Simulation summary

When the (001) facet of Sn₂GaBr₅ (I4/mcm) is calculated with r²SCAN+rVV10, the ionization potential is 6.32 eV.
We ran r2SCAN on Mo₂VC₂ (R-3m) and found that its magnetic moment is 0.00 Bohr magnetons per atom.
We ran r²SCAN+rVV10 on WHgS₂ (P-6m2) and found that its shear modulus G is 26 GPa and its Young's modulus of elasticity is 66 GPa.
We ran r2SCAN on AlGa₂Be₈Ag₃O₁₄ (P-3m1) and found that its magnetic moment is 0.00 Bohr magnetons per atom.
When bismuth monotelluride (P-3m1) is calculated with r²SCAN+D4, the average volume per atom is 35.3 Å^3/atom. When it is measured, the volume is 33.89 Å³/atom (diffraction).
We ran r²SCAN+rVV10, Reuss's bound at 300 K on ordered K₁.₅Na₁.₅Bi (P-4m2) and found that its Reuss-averaged bulk modulus BR at 300 K (r2SCAN+vdW) is 15.6 GPa.
We ran Boltzmann equation in PET-OMat, on a structure that the potential relaxed and DFT didn't on Cu₃Y₃O₈ (P6₃) (temperature: 300) and found that its wave-like tunneling fraction of κL at 300 K from the Boltzmann transport equation with a machine learning potential is 13.76 %, its MLIP-BTE ratio of four-phonon to total scattering for heat-conducting modes at T = 300 K is 14.0 %, its phonon mean free path at which the normalized cumulative κL reaches 0.5 (BTE with an MLFF, T = 300 K) is 36.4 nm, its lattice contribution to the a-axis thermal conductivity at 300 K (MLFF + BTE) is 3.06 W/mK, its lattice thermal conductivity along the b axis at 300 K from the Boltzmann transport equation with a machine-learning potential is 3.06 W/mK and its MLIP-based BTE lattice thermal conductivity along c at 300 K is 3.85 W/mK.
When CrAcO₃ (Pm-3m) is calculated with r2SCAN, the B0 is 195 GPa.
We ran r2SCAN on zinc titanium nitride (I-42d) (temperature: 300) and found that its κL along the highest-κ direction at 300 K (r2SCAN, BTE) is 30.10 W/mK, its average LTC at 300 K excluding isotope scattering, from r2SCAN Boltzmann transport calculations is 28.90 W/mK, its r2SCAN BTE 4ph share of heat-carrying phonon scattering at T = 300 K is 4.1 %, its cutoff MFP giving half of the total lattice thermal conductivity at 300 K by the BTE with the r2SCAN meta-GGA is 163.3 nm, its r2SCAN-BTE κl ∥ a at 300 K is 26.66 W/mK and its r2SCAN lattice thermal conductivity κL in the b direction at 300 K from the phonon Boltzmann equation is 26.66 W/mK.
When Lu2Si2O7 (P41212) is calculated with r2SCAN, the B0 is 171 GPa.
We ran r2SCAN on ZnNa₆O₄ (P6₃mc) and found that its shear modulus G is 30 GPa and its Young's modulus of elasticity is 79 GPa.
We ran r2SCAN on the (001) surface of Ca5(BO3)3F (Cm) and found that its surface energy σ is 0.96 J m-2.